Formula	Symmetry	System	measured	Functional	Remark	Result
ordered Sc0.75Al0.25N	P2/m, No. 10	neutral point defect Va_N (site 5 of 6), 32-site supercell	-	r²SCAN	-	theoretical largest energy gap near the Fermi level 0.454 eV; theoretical energy gap between occupied and unoccupied states 0.000 eV
chalcopyrite CdSiAs2	I-42d	Pd substituting for Cd, 1 in 10	undoped CdSiAs2 (I-42d): band gap 1.6 eV	LDA	-	theoretical largest energy gap near the Fermi level 0.283 eV; theoretical energy gap between occupied and unoccupied states 0.283 eV
InGa2P3	P2	neutral Ga-on-P antisite (next to 2 Ga and 2 In), 24-atom cell	-	HSE06	-	theoretical largest energy gap near the Fermi level 0.594 eV; theoretical energy gap between occupied and unoccupied states 0.000 eV
SrLaFeSnO6	Pc, No. 7	neutral point defect Sn_Sr, 40-site supercell	-	HSE06	not the ground state	theoretical largest energy gap near the Fermi level 2.538 eV; theoretical energy gap between occupied and unoccupied states 2.538 eV; M_tot per cell 20 μ_B; largest on-site spin moment 4.178 μ_B
Ba3SSe2	C2/c, No. 15	point defect Sb_S, site fraction 1/6	-	HSE06	-	theoretical largest energy gap near the Fermi level 0.955 eV; theoretical energy gap between occupied and unoccupied states 0.709 eV; M_tot per cell 1 μ_B
ordered InAs0.5Sb0.5	Pmc21, No. 26	neutral point defect O_i, 32-site supercell	InAs0.5Sb0.5 (alloy, zinc blende, F-43m): band gap 0.11 eV (film, 5 K, magneto-infrared transmission)	HSE06	-	theoretical largest energy gap near the Fermi level 0.281 eV; theoretical energy gap between occupied and unoccupied states 0.281 eV
sodium bisulfide (NaHS)	R3m, No. 160	point defect P_S, site fraction 1/12	-	r2SCANh	-	theoretical largest energy gap near the Fermi level 3.033 eV; theoretical energy gap between occupied and unoccupied states 0.000 eV; M_tot per cell 1 μ_B; largest on-site spin moment 0.374 μ_B
InGa4AlP6	Pmm2	neutral P vacancy (site 1 of 6), 24-atom cell	-	r2SCAN+rVV10	-	theoretical largest energy gap near the Fermi level 0.576 eV; theoretical energy gap between occupied and unoccupied states 0.000 eV
monoclinic gallium sesquisulfide	-	-	band gap 3.2 eV	SCAN0	-	theoretical largest energy gap near the Fermi level 3.898 eV; theoretical energy gap between occupied and unoccupied states 3.898 eV
ordered SrHf0.75Zr0.25O3	P-1, No. 2	-	-	HSE06	-	theoretical largest energy gap near the Fermi level 5.653 eV; theoretical energy gap between occupied and unoccupied states 5.653 eV
Bi5SbSe2Te7	P1	-	-	r2SCAN+D3(BJ)	-	theoretical largest energy gap near the Fermi level 0.494 eV; theoretical energy gap between occupied and unoccupied states 0.494 eV
Bi3SbO7	P-1, No. 2	point defect Mg_Bi (6-fold site), site fraction 1/12	undoped Bi3SbO7 (P-1): band gap 2.71 eV (powder, UV-vis diffuse reflectance)	HSE12s	-	theoretical largest energy gap near the Fermi level 2.645 eV; theoretical energy gap between occupied and unoccupied states 1.042 eV; M_tot per cell 1 μ_B; largest on-site spin moment 0.204 μ_B
In5Ga2P3As4	Cm	-	-	HSE06	-	theoretical largest energy gap near the Fermi level 0.650 eV; theoretical energy gap between occupied and unoccupied states 0.650 eV
Y2Sc5AlN8	C2/m	O substituting for N (next to 4 Sc and 2 Y), 1 in 16	-	SCAN+rVV10	-	theoretical largest energy gap near the Fermi level 0.737 eV; theoretical energy gap between occupied and unoccupied states 0.000 eV
cadmium zinc selenide CdZn2Se3	-	neutral point defect Zn_Cd in a sheet, 36-site supercell	-	HSEsol	-	theoretical largest energy gap near the Fermi level 3.047 eV; theoretical energy gap between occupied and unoccupied states 3.047 eV
rubidium thorium tin sulfide Rb2ThSnS4	P2/m, No. 10	neutral point defect Th_i, 32-site supercell	-	HSE06	-	theoretical largest energy gap near the Fermi level 1.236 eV; theoretical energy gap between occupied and unoccupied states 1.236 eV
ordered Rb0.5Li0.5AgBr2	I222, No. 23	-	-	MS0	-	theoretical largest energy gap near the Fermi level 1.888 eV; theoretical energy gap between occupied and unoccupied states 1.888 eV
spinel cadmium indium selenide	-	neutral point defect Va_Cd, 28-site supercell	undoped CdIn2Se4 (α): band gap 1.51 eV (300 K, indirect, unpolarized, absorption)	LDA	-	theoretical largest energy gap near the Fermi level 0.277 eV; theoretical energy gap between occupied and unoccupied states 0.000 eV
lead tin sulfide PbSn2S3	P-1, No. 2	neutral point defect Va_S (site 1 of 3), 36-site supercell	-	DD-r2SCANH	-	theoretical largest energy gap near the Fermi level 1.553 eV; theoretical energy gap between occupied and unoccupied states 1.553 eV
HgZn3S2Se2	P3m1	neutral S vacancy (site 2 of 4), 48-atom cell	-	HSEsol	-	theoretical largest energy gap near the Fermi level 0.854 eV; theoretical energy gap between occupied and unoccupied states 0.854 eV
sodium gold oxide Na3AuO2	P42/mnm, No. 136	point defect Mg_Au, site fraction 1/8	-	r2SCANh	-	theoretical largest energy gap near the Fermi level 1.366 eV; theoretical energy gap between occupied and unoccupied states 0.876 eV; M_tot per cell 1 μ_B; largest on-site spin moment 0.041 μ_B
cotunnite-type manganese difluoride	Pnma, No. 62	neutral point defect Va_F (3-fold site), 24-site supercell	undoped MnF2 (rutile, P42/mnm): band gap 9.0 eV	RS-DDH	not the ground state	theoretical largest energy gap near the Fermi level 3.146 eV; theoretical energy gap between occupied and unoccupied states 2.026 eV; M_tot per cell 39 μ_B; largest on-site spin moment 4.517 μ_B
Pb6Sn2Se2AsTe5	Cm, No. 8	two solute atoms far from each other	-	SCAN	-	theoretical largest energy gap near the Fermi level 0.454 eV; theoretical energy gap between occupied and unoccupied states 0.000 eV
gold tin indium selenide AuSnInSe3	Cmcm, No. 63	-	-	r2SCAN+rVV10	-	theoretical largest energy gap near the Fermi level 0.541 eV; theoretical energy gap between occupied and unoccupied states 0.541 eV